DFT results

r2SCAN gives Ag1 Pt2 Zn1 (Pmmm) (-1% biaxial strain in the (100) plane) an electronic DOS in a window of about ±0.2 eV centered on the Fermi energy of 0.307 states/eV per atom, an avg. Fermi velocity v_F of 8.693 10⁵ m/s, a strain energy E_s of 2.292 meV/atom and an average in-plane normal stress (+ tensile, − compressive) of -2.471 GPa.

PW91 predicts that SrIr2 (Fd-3m) (+2% biaxial strain in the (001) plane) has an electronic DOS in a window of about ±0.2 eV centered on the Fermi energy of 1.142 states/eV per atom, a strain energy E_s of 8.389 meV/atom and an average in-plane normal stress (+ tensile, − compressive) of 3.472 GPa.

PBEsol gives Al3 Cr1 (Pm-3m) (on the lattice of CrIr3) an electronic DOS in a window of about ±0.2 eV centered on the Fermi energy of 0.435 states/eV per atom, an avg. Fermi velocity v_F of 5.170 10⁵ m/s, a spin polarisation near the Fermi level of -4.67 % and a largest local spin magnetic moment μ_spin of 2.227 μB.

LDA gives La2Mn2I (P-6m2) (+3% shear strain between [1-100] and [0001]) (remark: doubtful: the cells may differ in a second way, such as a distortion that only some of them made, so their differences needn't come from the stated change) an electronic DOS in a window of about ±0.2 eV centered on the Fermi energy of 0.644 states/eV per atom, a strain energy E_s of -16.19 meV/atom and a stress in shear of 1.015 GPa.

r2SCAN gives TaVH (Cm) (-3% biaxial strain in the (001) plane, other dimensions held) an electronic DOS in a window of about ±0.2 eV centered on the Fermi energy of 0.546 states/eV per atom and an avg. Fermi velocity v_F of 4.919 10⁵ m/s.

LDA predicts that Nb2 S5 (I4/mmm) has an electronic DOS in a window of about ±0.2 eV centered on the Fermi energy of 0.441 states/eV per atom.

PBE gives Mo1 N2 Zr1 (Pmm2) an electronic DOS in a window of about ±0.2 eV centered on the Fermi energy of 0.110 states/eV per atom.

PBE gives ScNbSi2 (Amm2) (on the lattice of ScNbGe2) an electronic DOS in a window of about ±0.2 eV centered on the Fermi energy of 0.620 states/eV per atom and an avg. Fermi velocity v_F of 3.553 10⁵ m/s.

LDA gives Fe1 Mn1 Pd1 Pt1 (P4mm) (remark: not the ground state) an electronic DOS in a window of about ±0.2 eV centered on the Fermi energy of 0.865 states/eV per atom, an avg. Fermi velocity v_F of 3.471 10⁵ m/s, a spin polarisation near the Fermi level of -27.07 % and a largest local spin magnetic moment μ_spin of 3.439 μB.

LDA predicts that C15 Laves phase BaPd2 (remark: doubtful) has an electronic DOS in a window of about ±0.2 eV centered on the Fermi energy of 0.221 states/eV per atom.

PBE predicts that FePd (P63/mmc) (+1% biaxial strain in the (0001) plane) has an electronic DOS in a window of about ±0.2 eV centered on the Fermi energy of 0.810 states/eV per atom, an avg. Fermi velocity v_F of 3.610 10⁵ m/s, a spin polarisation near the Fermi level of -64.84 % and a largest local spin magnetic moment μ_spin of 2.992 μB. Experimentally, unstrained FePd (P4/mmm) has an ordered moment of 3.01 μB (for Fe, extrapolated from room temperature to 0 K, by neutron diffraction).

r2SCAN predicts that Fe2 O1 Ti4 (C2/m) (+1.5% biaxial strain in the (001) plane) (remark: doubtful) has an electronic DOS in a window of about ±0.2 eV centered on the Fermi energy of 0.854 states/eV per atom.

PBE predicts that an isolated sheet of Re1 S1 Se1 has an electronic DOS in a window of about ±0.2 eV centered on the Fermi energy of 0.770 states/eV per atom and an average in-plane Young's modulus of the sheet of 76.53 N/m.

LDA predicts that Al1 Cu1 Pt1 (F-43m) has an electronic DOS in a window of about ±0.2 eV centered on the Fermi energy of 0.407 states/eV per atom and an avg. Fermi velocity v_F of 8.927 10⁵ m/s.

PBE gives HfZrCN (R3m) (+3% biaxial strain in the (0001) plane) an electronic DOS in a window of about ±0.2 eV centered on the Fermi energy of 0.242 states/eV per atom and an avg. Fermi velocity v_F of 8.366 10⁵ m/s.

PBE gives As (R-3m) an electronic DOS in a window of about ±0.2 eV centered on the Fermi energy of 0.440 states/eV per atom and an avg. Fermi velocity v_F of 15.73 10⁵ m/s.